Calculated properties

| compound | symmetry | case | observed | functional | remark | result |
|---|---|---|---|---|---|---|
| LaVO4 | P21/c | - | band gap = 3.4 eV (monoclinic monazite, powder, 300 K, diffuse reflectance) | GW (G₀W₀@r2SCAN) | - | calculated widest band gap in the vicinity of the Fermi level 5.937 eV; calculated energy gap between occupied and unoccupied states 5.937 eV |
| 2H-GaP | - | - | GaP (P63mc): band gap = 2.19 eV (nanostructure, film, 10 K, photoluminescence excitation) | SCAN+rVV10 | - | calculated widest band gap in the vicinity of the Fermi level 1.638 eV; calculated energy gap between occupied and unoccupied states 1.638 eV |
| HfGeO$_{4}$ | I4$_{1}$/a | - | - | evGW0@PBEsol | - | calculated widest band gap in the vicinity of the Fermi level 6.572 eV; calculated energy gap between occupied and unoccupied states 6.572 eV |
| Ca$_{3}$InN$_{3}$ | P6$_{3}$/m | - | - | r²SCAN | - | calculated widest band gap in the vicinity of the Fermi level 0.899 eV; calculated energy gap between occupied and unoccupied states 0.899 eV |
| KCdCO$_{3}$F | P-6c2 | - | KCdCO3F (P-6m2): optical gap = 5.11 eV (powder, diffuse reflectance) | vdW-DF3-opt1 | - | calculated widest band gap in the vicinity of the Fermi level 2.964 eV; calculated energy gap between occupied and unoccupied states 2.964 eV |
| MgZn$_{5}$O$_{6}$ | P-4m2 | - | - | r2SCANh | - | calculated widest band gap in the vicinity of the Fermi level 2.366 eV; calculated energy gap between occupied and unoccupied states 2.366 eV |
| CaMnF$_{6}$ | Fm-3m | Ga$_\text{Mn}$, 1 in every 4 substituted | - | WC | - | calculated widest band gap in the vicinity of the Fermi level 2.269 eV; calculated energy gap between occupied and unoccupied states 0.000 eV |
| stannite Cu$_{2}$CdSiTe$_{4}$ | I-42m | Br$_\text{Te}$, 1 in every 16 substituted | - | r2SCAN+D4 | - | calculated widest band gap in the vicinity of the Fermi level 0.337 eV; calculated energy gap between occupied and unoccupied states 0.337 eV |
| CdSnZn$_{2}$O$_{4}$ | Pm | - | - | HSE06+D3(BJ) | doubtful: a label or description may not fit the structure that was computed | calculated widest band gap in the vicinity of the Fermi level 1.277 eV; calculated energy gap between occupied and unoccupied states 1.277 eV |
| clinoenstatite-type MgGeO$_{3}$ | - | S$_\text{O}$ (site 2 of 3), 1 in every 24 substituted | undoped MgGeO3 (Pbca): optical gap = 5.68 eV (polycrystal, 295 K, diffuse reflectance) | HISS | - | calculated widest band gap in the vicinity of the Fermi level 4.562 eV; calculated energy gap between occupied and unoccupied states 4.562 eV |
| Ba2LaTaO6 | C2/m | Sr substituting for Ba, 1 in 8 | - | HSE | - | calculated widest band gap in the vicinity of the Fermi level 5.129 eV; calculated energy gap between occupied and unoccupied states 5.129 eV |
| InGa6P7 | R3m | neutral Ga vacancy (site 5 of 6), 42-atom cell | - | HSE | - | calculated widest band gap in the vicinity of the Fermi level 1.077 eV; calculated energy gap between occupied and unoccupied states 0.000 eV |
| In$_{7}$AlP$_{6}$As$_{2}$ | R3m | - | - | GW (G₀W₀@r2SCAN) | - | calculated widest band gap in the vicinity of the Fermi level 0.943 eV; calculated energy gap between occupied and unoccupied states 0.943 eV |
| ordered GaP$_{0.75}$Sb$_{0.25}$ | P3m1 | neutral v$_\text{P}$ (site 3 of 3), calculated in a cell of 32 atoms | - | PBE0 | - | calculated widest band gap in the vicinity of the Fermi level 0.323 eV; calculated energy gap between occupied and unoccupied states 0.000 eV |
| Hf$_{2}$Sn$_{3}$S$_{10}$ | P-3m1 | neutral v$_\text{Hf}$, calculated in a cell of 45 atoms | - | DD-PBE0+SOC | - | calculated widest band gap in the vicinity of the Fermi level 1.615 eV; calculated energy gap between occupied and unoccupied states 1.615 eV |
| ordered K$_{0.6}$Na$_{0.4}$I | Immm | S$_\text{I}$ (next to 4 K and 2 Na), 1 in every 15 substituted | - | HISS | - | calculated widest band gap in the vicinity of the Fermi level 2.596 eV; calculated energy gap between occupied and unoccupied states 2.487 eV; net spin magnetic moment per cell 1 Bohr magnetons; largest atomic spin magnetic moment 0.821 Bohr magnetons |